DFT (PBEsol) gives Ga2PAs (P-4m2) (in the Al2PAs lattice) a calculated band gap of 0.94 eV. Experiment gives unstrained Ga2PAs (alloy, F-43m) a band gap of 2.0 eV (300 K). LDA (VWN) gives LuIn2Si (P4/mmm) a calculated band gap of 0.00 eV. hybrid DFT (HSE06) predicts that LuSc2N3 (Immm) has a calculated band gap of 0.87 eV. GLLB-SC predicts that Sc2Ge2Te5 (P-3m1) has a calculated band gap of 1.27 eV. HSE06@PBE predicts that NaBiS2 (R-3m) (-0.5% biaxial strain in the (0001) plane) has a calculated band gap of 2.12 eV. Measurements on NaBiS2 (alloy, Fm-3m) find a band gap of 1.4 eV (nanostructure, optical absorption). PBE+D3(BJ) gives MgSnO2 (Imma) a calculated band gap of 1.60 eV. PBE+D3(BJ) gives Al2PAs (R3m) (biaxially strained by +1% in the (0001) plane) a calculated band gap of 1.49 eV. DFT (PBE) predicts that Fe2AsO5 (I4_1/amd) (in the Fe2PO5 lattice) has a calculated band gap of 0.00 eV. GW (G₀W₀@PBE) predicts that Mg2SSe (P3m1) (pressure: 2 GPa) has a calculated band gap of 4.36 eV. DFT (PBE) gives a sheet of VHfPTe2 a calculated band gap of 0.00 eV. HSE06@PBE gives LaYO3 (lanthanum yttrium oxide) (P3m1) a calculated band gap of 5.93 eV. DFT (PBE) gives Hf2ZrMoN4 (Pmm2) a calculated band gap of 0.00 eV.